Simulation summary

1. AlN (#216): optB88-vdW polycrystalline Poisson's ratio ν (Hill average) 0.231, calculated Vickers hardness (empirical relation) 19.06 GPa, longitudinal wave speed cL in a polycrystal 10.59 km/s, shear sound speed (polycrystalline) 6.266 km/s, Debye temperature ΘD from the average sound velocity 941.1 K; vs measured: AlN (P63mc): Vickers hardness 1225 kgf/mm² (298 K), longitudinal speed of sound 10400 m/s, or 10.4 km/s (single crystal, thickness extensional mode), transverse speed of sound 6.396 km/s (single crystal, average of measured single-crystal elastic constants); AlN (wurtzite, P63mc): Poisson's ratio 0.239, Debye temperature 1150 K
2. SnPb3Te4 (#221): r2SCAN polycrystalline Poisson's ratio ν (Hill average) 0.241, longitudinal wave speed cL in a polycrystal 3.229 km/s, shear sound speed (polycrystalline) 1.886 km/s, Debye temperature ΘD from the average sound velocity 191.7 K
3. CoGa4 (#229): MACE-MPA-0 (machine-learned potential) polycrystalline Poisson's ratio ν (Hill average) 0.274, longitudinal wave speed cL in a polycrystal 4.768 km/s, shear sound speed (polycrystalline) 2.662 km/s, Debye temperature ΘD from the average sound velocity 344.0 K
4. CdTaO3 (#221): vdW-DF polycrystalline Poisson's ratio ν (Hill average) 0.355, longitudinal wave speed cL in a polycrystal 5.604 km/s, shear sound speed (polycrystalline) 2.657 km/s, Debye temperature ΘD from the average sound velocity 375.7 K
5. zinc-blende AlP (F-43m): r2SCAN polycrystalline Poisson's ratio ν (Hill average) 0.260, calculated Vickers hardness (empirical relation) 7.875 GPa, longitudinal wave speed cL in a polycrystal 8.268 km/s, shear sound speed (polycrystalline) 4.712 km/s, Debye temperature ΘD from the average sound velocity 569.8 K; vs measured: Knoop hardness 4.9 GPa (zincblende), Debye temperature 687 K (300 K)
6. rock-salt PbSe (Fm-3m): PBE polycrystalline Poisson's ratio ν (Hill average) 0.256, longitudinal wave speed cL in a polycrystal 3.242 km/s, shear sound speed (polycrystalline) 1.857 km/s, Debye temperature ΘD from the average sound velocity 197.5 K; vs measured: Poisson's ratio 0.291 (isotropic average of measured elastic constants), longitudinal speed of sound 3200 m/s (300 K, ultrasonic pulse-echo), transverse speed of sound 1750 m/s (300 K, ultrasonic pulse-echo), Debye temperature 141 K (rock-salt)
7. cubic Laves phase LaAl2: r2SCAN polycrystalline Poisson's ratio ν (Hill average) 0.217, longitudinal wave speed cL in a polycrystal 5.345 km/s, shear sound speed (polycrystalline) 3.214 km/s, Debye temperature ΘD from the average sound velocity 375.5 K; vs measured: Debye temperature 331 K (calorimetric)
8. pyrite-type CdS2: PBEsol polycrystalline Poisson's ratio ν (Hill average) 0.343, longitudinal wave speed cL in a polycrystal 4.785 km/s, shear sound speed (polycrystalline) 2.339 km/s, Debye temperature ΘD from the average sound velocity 286.2 K
9. AuCu3-type YIn3 (Pm-3m): LDA polycrystalline Poisson's ratio ν (Hill average) 0.302, longitudinal wave speed cL in a polycrystal 3.816 km/s, shear sound speed (polycrystalline) 2.032 km/s, Debye temperature ΘD from the average sound velocity 237.7 K
10. cubic Laves phase CaPd2: r2SCAN polycrystalline Poisson's ratio ν (Hill average) 0.331, longitudinal wave speed cL in a polycrystal 4.616 km/s, shear sound speed (polycrystalline) 2.323 km/s, Debye temperature ΘD from the average sound velocity 291.2 K
11. ThPtSn (#216): AM05 polycrystalline Poisson's ratio ν (Hill average) 0.328, longitudinal wave speed cL in a polycrystal 3.911 km/s, shear sound speed (polycrystalline) 1.977 km/s, Debye temperature ΘD from the average sound velocity 224.4 K
12. cubic perovskite CsSnF3: PBE+SOC polycrystalline Poisson's ratio ν (Hill average) 0.322, longitudinal wave speed cL in a polycrystal 3.697 km/s, shear sound speed (polycrystalline) 1.894 km/s, Debye temperature ΘD from the average sound velocity 224.7 K
13. TiSiO4 (#216): WC polycrystalline Poisson's ratio ν (Hill average) 0.398, longitudinal wave speed cL in a polycrystal 8.966 km/s, shear sound speed (polycrystalline) 3.697 km/s, Debye temperature ΘD from the average sound velocity 453.2 K
14. C (Fd-3m): PBE+D3(BJ) polycrystalline Poisson's ratio ν (Hill average) 0.073, calculated Vickers hardness (empirical relation) 79.78 GPa, longitudinal wave speed cL in a polycrystal 18.00 km/s, shear sound speed (polycrystalline) 12.21 km/s, Debye temperature ΘD from the average sound velocity 2229 K; vs measured: Poisson's ratio 0.069 (diamond, CVD diamond), Vickers hardness 100 GPa (diamond, nominal value), longitudinal speed of sound 18000 m/s, or 18 km/s (diamond), transverse speed of sound 12.31 km/s (cubic, 298 K, quasi-isotropic), Debye temperature 1840 K (diamond, measured at about half the Debye temperature)
15. RuO2 (Pa-3): PBEsol polycrystalline Poisson's ratio ν (Hill average) 0.280, longitudinal wave speed cL in a polycrystal 8.187 km/s, shear sound speed (polycrystalline) 4.529 km/s, Debye temperature ΘD from the average sound velocity 714.1 K; vs measured: RuO2 (P42/mnm): Debye temperature 587 K (single crystal, calorimetric, T^3 term of specific heat)
16. InAlO3 (Pm-3m): PBEsol polycrystalline Poisson's ratio ν (Hill average) 0.302, longitudinal wave speed cL in a polycrystal 7.058 km/s, shear sound speed (polycrystalline) 3.759 km/s, Debye temperature ΘD from the average sound velocity 581.5 K
17. MgTiO3 (Pm-3m): PBEsol polycrystalline Poisson's ratio ν (Hill average) 0.297, longitudinal wave speed cL in a polycrystal 9.352 km/s, shear sound speed (polycrystalline) 5.026 km/s, Debye temperature ΘD from the average sound velocity 750.3 K; vs measured: MgTiO3 (R-3): Debye temperature 687 K (from elastic constants, from the density and sound velocities measured by Liebermann); MgTiO3 (ilmenite structure, R-3): longitudinal speed of sound 8.38 km/s (polycrystal), transverse speed of sound 4.49 km/s (polycrystal)
18. zinc-blende CdSe (F-43m): LDA polycrystalline Poisson's ratio ν (Hill average) 0.371, longitudinal wave speed cL in a polycrystal 3.701 km/s, shear sound speed (polycrystalline) 1.673 km/s, Debye temperature ΘD from the average sound velocity 186.7 K; vs measured: CdSe (P63mc): Poisson's ratio 0.37, longitudinal speed of sound 3.68 km/s (polycrystal, 295 K, ultrasonic pulse-echo), transverse speed of sound 1.54 km/s (300 K), Debye temperature 181 K
19. Ga2S3 (P-3m1): PBE+D3(BJ) (remark: doubtful) polycrystalline Poisson's ratio ν (Hill average) 0.283
20. Ti2CrPt (#225): r2SCAN polycrystalline Poisson's ratio ν (Hill average) 0.325, longitudinal wave speed cL in a polycrystal 5.593 km/s, shear sound speed (polycrystalline) 2.849 km/s, Debye temperature ΘD from the average sound velocity 390.0 K
21. FeSi-type RuSi (P213), at 4.5 GPa: PBE polycrystalline Poisson's ratio ν (Hill average) 0.298, longitudinal wave speed cL in a polycrystal 6.755 km/s, shear sound speed (polycrystalline) 3.622 km/s, Debye temperature ΘD from the average sound velocity 512.2 K
22. half-Heusler HfNiPb: PBE polycrystalline Poisson's ratio ν (Hill average) 0.262, longitudinal wave speed cL in a polycrystal 4.047 km/s, shear sound speed (polycrystalline) 2.299 km/s, Debye temperature ΘD from the average sound velocity 280.1 K
23. MgS (F-43m): PBEsol polycrystalline Poisson's ratio ν (Hill average) 0.359, longitudinal wave speed cL in a polycrystal 6.301 km/s, shear sound speed (polycrystalline) 2.955 km/s, Debye temperature ΘD from the average sound velocity 350.5 K
24. cubic SrVO3 (Pm-3m), at 12 GPa: r2SCAN (remark: doubtful) polycrystalline Poisson's ratio ν (Hill average) 0.244, longitudinal wave speed cL in a polycrystal 8.467 km/s, shear sound speed (polycrystalline) 4.927 km/s, Debye temperature ΘD from the average sound velocity 736.9 K